DFT results

La-doped wurtzite GaN with La on 8.33% of cation sites, (0001) film, in-plane biaxial strain +2%, a single quasi-random Ga44La4N48 configuration; r2SCAN (remark: not checked against measurements); lattice constant a: 3.321 Å; lattice constant c: 5.198 Å
NbTe4 in P4/mcc; r2SCAN (remark: without dispersion, so weakly bound layers or chains may lie too far apart); lattice constant a: 6.606 Å; lattice constant c: 6.945 Å [experimental value: a = 6.496, c = 6.823 Å (tetragonal, subcell of a 2a x 2b x 3c supercell)]
tetragonal InNi2Sc2 in #127; r2SCAN; lattice constant a: 7.145 Å; lattice constant c: 3.309 Å [experimental value: a = 7.168, c = 3.332 Å (X-ray powder diffraction)]
zinc blende AlN with Y on 50% of the cation sites, stress-free, one quasi-random Al24Y24N48 cell; LDA (remark: not checked against measurements); lattice constant a: 4.749 Å
B3-type AlN:Ge with cation-site occupancies of 12.5% Ge and 4.17% compensating vacancies, fully relaxed Al40Ge6N48 supercell, one special quasi-random structure; LDA (remark: not checked against measurements); lattice constant a: 4.353 Å
rutile-structured TiO2 with Ti-site Sn substitution (1 in 8 f.u.), coherent (101) epitaxy on RuO2, film symmetry P1, in the basis of the undistorted rutile cell; PBEsol (remark: not checked against measurements; for one orientation of the dopants); lattice constant a: 4.625 Å; lattice constant b: 4.466 Å; lattice constant c: 2.991 Å; volume per formula unit: 30.88 Å³; largest deviation of a cell angle from 90°: 1.7 degrees
wurtzite AlN with La on 4.17% of the cation sites, stress-free, one quasi-random Al46La2N48 cell; r2SCAN (remark: not checked against measurements); lattice constant a: 3.142 Å; lattice constant c: 5.037 Å
layered hexagonal (held flat) AlN with Lu on 33.3% of the cation sites, clamped to the wurtzite phase's (0001) plane at -3% biaxial strain, one quasi-random Al32Lu16N48 cell; PBEsol (remark: not checked against measurements); lattice constant a: 3.218 Å; lattice constant c: 4.959 Å
Hf0.5Zr0.5O2 (polar orthorhombic, No. 29) doped with La and W on 12.5% and 6.25% of the cation sites respectively, fully relaxed Hf13Zr13La4W2O64 supercell, one special quasi-random structure; r²SCAN+rVV10 (remark: not checked against measurements); lattice constant a: 5.333 Å; lattice constant b: 5.122 Å; lattice constant c: 5.142 Å
GaN, layered hexagonal, buckling suppressed by constraint, cation-site dopants Mg (12.5%) and Si (12.5%), fully relaxed Ga36Mg6Si6N48 supercell, one special quasi-random structure; LDA (remark: not checked against measurements); lattice constant a: 3.293 Å; lattice constant c: 4.510 Å
polar orthorhombic (Pca21) Hf0.5Zr0.5O2 with Ca on 3.12% of the cation sites and compensating vacancies on 1.56% of the O sites, stress-free, one quasi-random Zr16Hf15CaO63 cell; HSE06 (remark: not checked against measurements); lattice constant a: 5.259 Å; lattice constant b: 5.051 Å; lattice constant c: 5.092 Å
wurtzite AlN with Ca on 25% of the cation sites and Zr on 25% of the cation sites, stress-free, one quasi-random Al24Ca12Zr12N48 cell; PBEsol (remark: not checked against measurements); lattice constant a: 3.434 Å; lattice constant c: 5.109 Å
polar orthorhombic (Pca21) ZrO2, (001) film at -3% biaxial strain; PBEsol (remark: not checked against measurements); lattice constant a: 5.099 Å; lattice constant b: 4.899 Å; lattice constant c: 5.181 Å
Ca-Si co-doped wurtzite AlN with 8.33% Ca and 8.33% Si on the cation sites, (0001) film, in-plane biaxial strain -2%, a single quasi-random Al40Ca4Si4N48 configuration; r2SCAN (remark: not checked against measurements); lattice constant a: 3.082 Å; lattice constant c: 5.105 Å
rock salt GaN with Mg on 16.7% of the cation sites and Ti on 16.7% of the cation sites, stress-free, one quasi-random Ga32Mg8Ti8N48 cell; PBEsol (remark: not checked against measurements); lattice constant a: 4.242 Å
rutile TiO2, (110) film clamped to the lattice of RuO2, space group Cmm2, the ideal rutile cell's axes a ≤ b; r²SCAN+rVV10 (remark: not checked against measurements); lattice constant a: 4.498 Å; lattice constant b: 4.498 Å; lattice constant c: 3.106 Å; volume per formula unit: 31.42 Å³; largest deviation of a cell angle from 90°: 0.8 degrees
In-doped wurtzite AlN with In on 33.3% of cation sites, (0001) film, in-plane biaxial strain -1%, a single quasi-random Al32In16N48 configuration; r²SCAN+rVV10 (remark: not checked against measurements); lattice constant a: 3.209 Å; lattice constant c: 5.258 Å
polar orthorhombic (Pca21) HfO2 with Ce on 9.38% of the cation sites, stress-free, one quasi-random Hf29Ce3O64 cell; HSE06 (remark: not checked against measurements); lattice constant a: 5.275 Å; lattice constant b: 5.072 Å; lattice constant c: 5.103 Å
wurtzite AlN with B on 16.7% of the cation sites, (0001) film at -1% biaxial strain, one quasi-random Al40B8N48 cell; r2SCAN (remark: not checked against measurements); lattice constant a: 2.991 Å; lattice constant c: 4.877 Å
HfO2:Be (Pca2₁, 3.12% cation-site substitution, 1.56% of O sites vacant for charge balance), (111) film, in-plane biaxial strain +2%, a single quasi-random Hf31BeO63 configuration; r2SCAN (remark: not checked against measurements); lattice constant a: 5.296 Å; lattice constant b: 5.089 Å; lattice constant c: 5.074 Å
polar orthorhombic (Pca21) HfO2 with Ga on 18.8% of the cation sites and compensating vacancies on 4.69% of the O sites, stress-free, one quasi-random Hf26Ga6O61 cell; PBEsol (remark: not checked against measurements); lattice constant a: 5.203 Å; lattice constant b: 4.993 Å; lattice constant c: 5.038 Å
Hf0.5Zr0.5O2:Ba (Pca2₁, 6.25% cation-site substitution, 3.12% of O sites vacant for charge balance), (001) film, in-plane biaxial strain +2%, a single quasi-random Hf15Zr15Ba2O62 configuration; PBEsol (remark: not checked against measurements); lattice constant a: 5.392 Å; lattice constant b: 5.134 Å; lattice constant c: 5.057 Å
Cr-doped wurtzite AlN with Cr on 41.7% of cation sites, fully relaxed Al28Cr20N48 supercell, one special quasi-random structure; r2SCAN (remark: not checked against measurements; an electronic state is unsure); lattice constant a: 3.202 Å; lattice constant c: 4.856 Å
layered hexagonal (held flat) Al0.67Sc0.33N with Ga on 8.33% of the cation sites, clamped to the wurtzite phase's (0001) plane at +1% biaxial strain, one quasi-random Al28Sc16Ga4N48 cell; r²SCAN+rVV10 (remark: not checked against measurements); lattice constant a: 3.299 Å; lattice constant c: 4.476 Å
orthorhombic B4Rh5Sr2 in #69, c > b > a; r2SCAN; lattice constant a: 5.541 Å; lattice constant b: 10.062 Å; lattice constant c: 11.254 Å [experimental value: a = 5.537, b = 10.006, c = 11.625 Å (diffraction, on the paper's own axes)]
Y-doped wurtzite Al0.67Sc0.33N with Y on 16.7% of cation sites, (0001) film, in-plane biaxial strain -1%, a single quasi-random Al24Sc16Y8N48 configuration; r²SCAN+rVV10 (remark: not checked against measurements); lattice constant a: 3.370 Å; lattice constant c: 5.083 Å
hexagonal Ir5La in #191; r2SCAN; lattice constant a: 5.353 Å; lattice constant c: 4.304 Å [experimental value: a = 5.385, c = 4.213 Å (diffraction)]
Hf0.5Zr0.5O2:Be (Pca2₁, 3.12% cation-site substitution, 1.56% of O sites vacant for charge balance), (001) film, in-plane biaxial strain 0%, a single quasi-random Zr16Hf15BeO63 configuration; PBEsol (remark: not checked against measurements); lattice constant a: 5.237 Å; lattice constant b: 5.033 Å; lattice constant c: 5.073 Å
Dy-doped wurtzite GaN with Dy on 4.17% of cation sites, fully relaxed Ga46Dy2N48 supercell, one special quasi-random structure; LDA (remark: not checked against measurements); lattice constant a: 3.177 Å; lattice constant c: 5.164 Å
B2 RuTi; PBEsol; lattice constant a: 3.046 Å [experimental value: a = 3.07 Å (diffraction)]
layered hexagonal (held flat) AlN with La on 8.33% of the cation sites, clamped to the wurtzite phase's (0001) plane at +3% biaxial strain, one quasi-random Al44La4N48 cell; PBEsol (remark: not checked against measurements); lattice constant a: 3.282 Å; lattice constant c: 4.466 Å
cubic Bi3Sr in #221; RPBE (remark: without dispersion, so weakly bound layers or chains may lie too far apart); lattice constant a: 5.139 Å [experimental value: a = 5.042 Å (L1_2)]